First-principles data

ordered Si$_{0.5}$Ge$_{0.25}$Sn$_{0.25}$ (R3m), -0.5% [11-20] uniaxial strain by CHGNet 0.3.0 (machine-learned potential) (remark: doubtful: it relaxed to a cell whose proportions differ from the given one's by over 8%) -> energy relative to the unstrained cell 0.044 meV/atom, uniaxial stress, positive in tension -0.096 GPa
ordered Mg$_{0.25}$Cd$_{0.25}$Zn$_{0.5}$S (P3m1) by DFT-r2SCAN -> volume 21.7 Å³/atom
wurtzite AlN (P6$_3$mc) by GW (G₀W₀@LDA) -> calculated band gap 5.64 eV; vs experiment: band gap 6.2 eV (adamantine, 300 K)
Cu$_2$CdTiS$_4$ (I-42m), biaxial ε$_∥$ = -2.25%, (110) plane by DFT-r2SCAN -> energy relative to the unstrained cell 6.929 meV/atom, mean in-plane stress, positive in tension -2.454 GPa
ordered Zr$_{0.25}$Ti$_{0.75}$N (C2/m) by DFT (LDA) -> density of states within about 0.2 eV of the Fermi level 0.404 states/eV per atom
ordered CuIn$_{0.5}$Ga$_{0.5}$O$_2$ (P-6m2), -0.75% [0001] uniaxial strain by DFT-PBE (remark: without LO-TO splitting) -> highest zone-center phonon frequency 703 cm-1
V$_3$Co$_3$SnGeSi$_2$ (Pm) by DFT (LDA) (remark: doubtful: it includes the strain energy of another functional's geometry) -> formation energy -0.31 eV/atom
Ni$_7$Al$_2$Pb$_2$ (P-6m2) by DFT-r2SCAN (remark: doubtful: it includes the strain energy of another functional's geometry) -> formation energy -0.05 eV/atom
4H-SiC (P6$_3$mc), biaxial ε$_∥$ = +0.5%, (0001) plane by DFT-PBEsol -> energy relative to the unstrained cell 0.932 meV/atom, mean in-plane stress, positive in tension 2.928 GPa
Sc4InN5 (I4/mmm), -0.75% biaxial strain in the (001) plane by DFT-PBE -> strain normal to the (001) plane 0.524 %
Ti4V3N7 (C2/m), -1% uniaxial strain along [100] by DFT-r2SCAN -> density of states within about 0.4 eV of the Fermi level 0.441 states/eV per atom, energy relative to the unstrained cell 1.278 meV/atom, uniaxial stress, positive in tension -4.243 GPa
ordered ScGa$_{0.5}$Al$_{0.5}$O$_3$ (R3) by DFT-PBE (remark: doubtful) -> hole mass (harmonic mean over directions) 1.317 m_e
ordered Zr$_{0.5}$Ti$_{0.5}$Se$_2$, 2D sheet, in-plane ε$_{xx}$ = ε$_{yy}$ = -0.5% by DFT-PBEsol -> mean distance to the nearest neighbour 2.572 Å, height between the outermost atoms 3.198 Å, shortest distance from Ti to its first shell of neighbours 2.556 Å, longest distance from Ti to its first shell of neighbours 2.557 Å
monoclinic Bi$_2$Pd, initialized in the C2/m phase by PBE+D3(BJ) -> formation energy -0.25 eV/atom
RuNi (P4/mmm), -1.5% [100] uniaxial strain by PET-OMat-S (machine-learned potential) -> energy relative to the unstrained cell 1.989 meV/atom, uniaxial stress, positive in tension -3.508 GPa
hexagonal CdTe, biaxial ε$_∥$ = +1%, (11-20) plane by SevenNet-l3i5+D3(BJ) (machine-learned potential) -> energy relative to the unstrained cell 1.109 meV/atom, mean in-plane stress, positive in tension 0.514 GPa
MoSb$_2$ (Pnnm), biaxial ε$_∥$ = +1.6%, (001) plane by PET-OMat-S (machine-learned potential) -> energy relative to the unstrained cell 5.885 meV/atom, mean in-plane stress, positive in tension 2.283 GPa
SrHfZn$_2$ (P4/mmm), +1% [001] uniaxial strain by DFT-r2SCAN -> density of states within about 0.2 eV of the Fermi level 0.468 states/eV per atom
Au2Cu2InSb (I4mm) by DFT-PBEsol -> density of states within about 0.2 eV of the Fermi level 0.304 states/eV per atom
ordered GeS$_{0.4}$Se$_{0.6}$ (Immm), at p = 0.5 GPa by DFT-PBEsol -> volume 20.3 Å³/atom
HfZrN2Br2, sheet by DFT (LDA) (remark: doubtful) -> electron affinity 4.60 eV
KScNb$_2$O$_6$ (Amm2) by MACE-MPA-0 (machine-learned potential) -> volume 13.5 Å³/atom
Sn$_2$NTe (Pmm2) by LAK (remark: doubtful) -> mean Fermi velocity 8.028 10⁵ m/s
SrCo$_2$Ge$_2$O$_8$ (P1) by PBE+U -> formation energy -1.99 eV/atom
Cd$_3$Sn$_5$S$_8$ (Fmm2) by rev-vdW-DF2 -> volume 24.8 Å³/atom
ZrGeTe (P4/nmm) by PBE+D3(BJ) -> volume 21.0 Å³/atom; vs experiment: volume 21.42 Å³/atom (diffraction)
CaMnFeP$_2$ (I-4m2), biaxial ε$_∥$ = +1%, (001) plane by DFT-PBEsol -> density of states within about 0.2 eV of the Fermi level 0.828 states/eV per atom, energy relative to the unstrained cell 2.460 meV/atom, mean in-plane stress, positive in tension 2.815 GPa
AgNO$_2$ (Imm2), +2.4% [100] uniaxial strain by DFT (LDA) -> lowest optical phonon at the zone centre (negative if imaginary) 17.85 cm⁻¹
TiZr$_2$ (P6$_3$/mmc) by DFT-PBE -> net magnetic moment 0.53 μB/atom
ordered W$_{0.25}$Mo$_{0.75}$S$_{1.5}$Se$_{0.5}$ (Pm) by PBE+D3(BJ) (remark: doubtful) -> mean electron effective mass 0.66 m_e
InGaNAs (P3m1) by DFT-r2SCAN -> density of states within about 0.2 eV of the Fermi level 0.086 states/eV per atom
Ta$_2$NbTiSi$_4$ (Pmm2) by DFT-PBEsol -> volume 15.3 Å³/atom